First-principles data

cadmium dichloride in R-3m
functional: evGW0
theoretical band-gap energy: 5.9 eV
observed: band gap = 6.4 eV (single crystal, near-normal-incidence reflectance)

ScCuSi in Pnma
functional: r²SCAN
theoretical band-gap energy: 0.0 eV

Be4LaKN4 in P4/nbm
functional: HSE
theoretical band-gap energy: 3.0 eV

KVO2(TeO3) in Pna21
functional: DD-r²SCANH with spin-orbit coupling
theoretical band-gap energy: 4.5 eV

K3PtAs in Cmcm
functional: HSE
theoretical band-gap energy: 0.0 eV

Er2Cs3Cl9 in R-3c
functional: HSE
remark: 4f levels left out
theoretical band-gap energy: 6.3 eV

AgSr2O2Cl in R-3m
functional: DD-r²SCANH with spin-orbit coupling
theoretical band-gap energy: 5.4 eV

vanadyl arsenate in C2
functional: HSE
theoretical band-gap energy: 3.6 eV

BiCdO2Cl in P21/m
functional: DD-r²SCANH with spin-orbit coupling
theoretical band-gap energy: 4.9 eV

Ba2CaH6 in P-3
functional: r²SCAN
theoretical band-gap energy: 2.9 eV

InLuBaO4 in Pnma
functional: HSE
theoretical band-gap energy: 4.3 eV

InO2H2F in Cc
functional: HSE
theoretical band-gap energy: 4.7 eV

SmCu4Al8 in I4/mmm
functional: r²SCAN
remark: 4f levels left out
theoretical band-gap energy: 0.0 eV

Zn4CdCl10 in C2/m
functional: r²SCAN+rVV10
theoretical band-gap energy: 3.9 eV

MgBa2TeO6 in Fm-3m
functional: HSE
theoretical band-gap energy: 3.9 eV

Sr3O5C in I4/mcm
functional: HSE
theoretical band-gap energy: 6.6 eV